{"compound": "PbCuO2", "space_group": "P4/nmm", "method": "r2SCAN+rVV10", "largest atomic moment [μB]": 0.47, "magnetisation [T]": 0.00, "lead of parallel spins over the best other order [meV per magnetic atom]": -45}
{"compound": "PbSeBr6", "space_group": "R-3", "method": "r2SCAN+rVV10", "net moment [μB/atom]": 0.00}
{"compound": "orthorhombic TiNiSi", "space_group": "Pnma", "method": "DFT-r2SCAN", "density [g/cm³]": 5.75, "energy above competing phases [meV/atom]": -83, "cohesive energy [eV/atom]": 5.54, "states at Fermi level [per eV per atom]": 0.118}
{"compound": "Lu3Pt4", "space_group": "R-3", "method": "DFT-PBE", "shear modulus [GPa]": 32.3, "Young's modulus [GPa]": 89}
{"compound": "BaFeO3", "space_group": "R3m", "method": "r2SCAN+U", "net moment [μB/atom]": 0.00, "observed": "BaFeO3 (cubic perovskite, Pm-3m): saturation moment per atom 0.7 μB (powder, in a saturating field, magnetisation)"}
{"compound": "lithium aluminate", "space_group": "P63mc", "system": "wavelength: 1064", "method": "crystal optics for second-harmonic generation (r2SCAN's bands, shifted to HSE06's gap)", "walk-off of the best phase-matched direction at 1064 nm [degrees]": 1.4, "birefringence at 1064 nm": 0.041, "shortest phase-matched harmonic [nm]": 278}
{"compound": "CaLaAl2", "space_group": "Fm-3m", "method": "DFT-r2SCAN", "energy of formation [eV/atom]": -0.30}
{"compound": "VOBr2", "space_group": "Imm2", "system": "double counting: following, kelvin: 600", "method": "PBEsol+DMFT at 600 K with no U on the anions, paramagnetic", "paramagnet's gap by DMFT [eV]": 0.7, "paramagnet's largest lasting local moment along one axis by DMFT [μB]": 1.1, "largest instantaneous local moment along one axis by DMFT [μB]": 1.76}